Calculated properties

| formula | symmetry | system | experiment | method | remark | result |
|---|---|---|---|---|---|---|
| Ce2Cu2O2TeS | #74 | - | - | GGA-PBEsol | - | cell length a 5.564 Å; cell parameter along the b axis 5.679 Å; lattice parameter c 17.32 Å; mass per unit volume 7.268 g/cm³; average nearest-neighbor distance ⟨d_NN⟩ 2.387 Å |
| Mn2Ni3 | #166 | biaxial ε_∥ = -3.6%, (10-10) plane | - | GGA-PBEsol | doubtful: the reference from which the result counts may be unsound | strain energy per atom 37.28 meV atom⁻¹ |
| Al3P2As | #71 | - | - | rSCAN | - | calculated band gap E_g 0.00 eV |
| Na2UBr6 | #225 | - | - | HSE | - | heat of formation -1.55 eV atom⁻¹ |
| NbMoAuAl5 | Pmm2 | - | - | GGA-PBEsol | - | bulk modulus K 149 GPa |
| CrSi2 | #123 | - | CrSi2 (P6422): volume 12.02 Å³/atom (diffraction) | GGA-PBEsol | not the ground state | V/N 13.3 Å³ per atom |
| FeSi-type PtAl | - | uniaxially strained by -0.8% along [001] | - | GGA-PBEsol | - | V/N 14.4 Å³ per atom |
| α-KrF2 | - | external pressure of 2 GPa | - | vdW-DF2 | doubtful | direction-averaged hole mass m_h (harmonic mean) 2.648 m_e |
| LaY4 | #65 | - | - | WC | - | calculated band gap E_g 0.00 eV |
| Fr2HfCl6 | #164 | - | - | PET-MAD-S 1.6 (machine-learned potential) | without LO-TO splitting | top zone-centre optical mode 312 cm^-1 |
| Cd4Zn2S3Te3 | #156 | - | - | GGA-PBEsol | - | Hill shear modulus 17.94 GPa; Young's modulus (Voigt–Reuss–Hill average) 48.36 GPa; elastic stiffness constant C11 82.59 GPa; elastic stiffness constant C12 39.98 GPa; elastic stiffness constant C13 35.40 GPa; elastic stiffness constant C33 90.56 GPa |
| PdIn8 | I4/mmm | - | - | SevenNet-l3i5 (machine-learned potential) | doubtful: it relaxed to a cell whose proportions differ from the given one's by over 8%; without LO-TO splitting | top zone-centre optical mode 99 cm^-1 |
| Ti5NbRu6 | Immm | - | - | GGA-PBEsol | without LO-TO splitting | top zone-centre optical mode 321 cm^-1 |
| ZnTe | #136 | [110]–[001] shear strain: +3% | unstrained ZnTe (cubic, F-43m): band gap 2.25 eV (300 K) | r²SCAN | - | calculated band gap E_g 1.87 eV |
| Sr2NiWO6 | I4/m | +1% uniaxial strain along [001] | Sr2NiWO6 (tetragonal double perovskite, I4/m): density 6.97 g/cm³ (powder, nanostructure, 292 K, X-ray density, nanocrystalline, 49 nm crystallites, XRD Rietveld refinement); unstrained Sr2NiWO6 (I4/m): a = 5.564, c = 7.902 Å (292 K, powder XRD) | r²SCAN | - | cell length a 5.536 Å; lattice parameter c 8.039 Å; mass per unit volume 6.925 g/cm³; average nearest-neighbor distance ⟨d_NN⟩ 2.074 Å; minimum first-shell coordination distance d_min of O 1.920 Å; longest O bond length in the first coordination shell 2.084 Å |
| PbFe4As10O22 | P-1 | -1% biaxial strain in the (001) plane | - | rVV10 | not the ground state | minimum optical phonon frequency ω_min at the Γ point (imaginary modes negative) 36.23 cm^-1 |